First-principles data

SnGe3Se3Te in Pm / HSE06 / theoretical E_gap: 0.91 eV
WMo3Te8 in P-6m2, +3% uniaxial strain along [1-100], other dimensions held / HSE06@PBE / theoretical E_gap: 1.06 eV
ZrHf4Se10 in P-3m1, biaxial ε∥ = -1.6%, (0001) plane / LDA (remark: doubtful: the gap is so narrow that the bands may be crossed or inverted) / theoretical E_gap: 0.06 eV
Sn3SiC2 in P3m1, on the lattice of Ge3SiC2 / rev-vdW-DF2 / theoretical E_gap: 0.00 eV
PbGeCTe in R3m / LDA / theoretical E_gap: 0.00 eV
WPI in P-6m2, pressure: 8 GPa / LDA / theoretical E_gap: 0.00 eV
tungsten trioxide in P21/c / r2SCAN0 / theoretical E_gap: 3.85 eV; vs measured: WO3 (phase not stated): band gap 2.8 eV (orthorhombic)
Sn2Cs2Cl5Br in Cmmm / HSE06@PBE / theoretical E_gap: 0.99 eV
LuYO3 in P3m1, in the LaLuO3 lattice / AM05 / theoretical E_gap: 3.81 eV
rhombohedral LaAlO3 in R-3c, +2% biaxial strain in the (0001) plane, other dimensions held / r2SCAN0 / theoretical E_gap: 6.76 eV; vs measured: unstrained LaAlO3 (perovskite, R-3c): band gap 5.6 eV
Sr4As2O in I4/mmm / PBE+D3(BJ) / theoretical E_gap: 1.22 eV
Co2FeCrN4 in Cm, biaxial ε∥ = -1%, (001) plane / r²SCAN / theoretical E_gap: 0.00 eV
gallium tantalate in P2/c, in the InTaO4 lattice / GGA-PBEsol / theoretical E_gap: 2.84 eV; vs measured: unstrained GaTaO4 (P2/c): band gap 4.61 eV (powder, diffuse reflectance)
GeSi2N4 in Pm, pressure: 4.5 GPa / HSE06@PBE / theoretical E_gap: 5.44 eV
HfSi3O8 in P-4m2, pressure: 12 GPa / PBE0@PBE / theoretical E_gap: 6.77 eV
Zn4As2Se in P-6m2 / r²SCAN / theoretical E_gap: 0.00 eV
α-PbO2-type titanium dioxide, biaxial ε∥ = -0.75%, (100) plane / GGA-PBE / theoretical E_gap: 2.59 eV; vs measured: TiO2 (Pbcn): band gap 3.18 eV (powder, nanostructure, valence-loss EELS and UV-VIS diffuse reflectance)
Pb2ZrHfO6 in P4/mmm / mBJ / theoretical E_gap: 3.47 eV
HgSO4 in F-43m, at 8 GPa / PBE+SOC / theoretical E_gap: 2.93 eV; vs measured: HgSO4 (Pmn21) at ambient pressure: band gap 4.13 eV (298 K, UV-Vis-NIR transmittance)
BiSnSbS4, two-dimensional structure / HSE06@PBE / theoretical E_gap: 1.01 eV
ReMo2NbS8 in P-6m2, biaxial ε∥ = -1%, (0001) plane / r²SCAN / theoretical E_gap: 0.00 eV
K3TaO8 in I-42m / HSE06@PBE / theoretical E_gap: 5.51 eV
AlB3N4 in Pmm2 / PBE+D3 / theoretical E_gap: 2.51 eV
Ca2K2Cl5Br in Cmmm / GGA-PBEsol / theoretical E_gap: 4.44 eV
LiAsO2 in P4mm, on the lattice of LiSbO2 / HSE06@PBE / theoretical E_gap: 2.22 eV
Y3ScSi6N8O6 in Cm / HSE06 / theoretical E_gap: 4.00 eV
TaSc3O7 in C2221, biaxial ε∥ = -0.8%, (010) plane / GGA-PBE / theoretical E_gap: 3.34 eV
Al3ScLa2O9 in Cmmm, pressure: 8 GPa / WC / theoretical E_gap: 2.26 eV
NiMoAl10 in P312, -1.5% biaxial strain in the (0001) plane, other dimensions held / GGA-PBE / theoretical E_gap: 0.00 eV
sodium chromite in C2/m / r2SCANh / theoretical E_gap: 4.21 eV
Y2MgTe4 in P-6m2, biaxial ε∥ = +2%, (0001) plane / r²SCAN / theoretical E_gap: 1.39 eV
Ga4PAs3 in P3m1, pressure: 1.5 GPa / GW (G0W0 from PBE) / theoretical E_gap: 1.29 eV; vs measured: Ga4PAs3 (alloy, F-43m): band gap 1.72 eV (film, photoluminescence)